Simulation summary

formula	space group	system	experimental value	method	remark	V/N [Å³/atom]
InFeNAs	R3m	-	-	DFT-r2SCAN	doubtful	16.8
monoclinic Ga₄NP₂As	Cm	(001) in-plane biaxial strain of +2.4%	-	BEEF-vdW	-	19.7
tetragonal GaAlPSb	P-4m2	P = 3 GPa	-	DFT-r2SCAN	-	23.5
ScIr2RhB2	Cmmm	-	-	r2SCAN+D3(BJ)-ATM	-	12.7
AlBiCl6	P312	-	AlBiCl6 (P21/c): volume = 29.79 Å³/atom (diffraction)	rVV10	-	27.5
trigonal BaSWO₆	P3	-	-	DFT-HSE06	-	16.0
monoclinic TaNbAsBi	Pc	-	-	DFT-HSE06	-	19.9
monoclinic Nb₁₀CoRh	C2/m	(100) in-plane biaxial strain of -1.5%	-	DFT-PBEsol	-	16.3
tetragonal CdHgZn₂S₄	I-42m	-	-	DFT-r2SCAN	-	22.4
orthorhombic ordered Sn₀.₄Ge₀.₆	Imm2	-	-	DFT-PBEsol	-	27.5
monoclinic HfSnPt₂Se₈	P2/m	-	-	MACE-MPA-0+D3(BJ) (machine-learned potential)	-	22.9
monoclinic HfTaNbC₂	C2	-	-	DFT-r2SCAN	-	13.8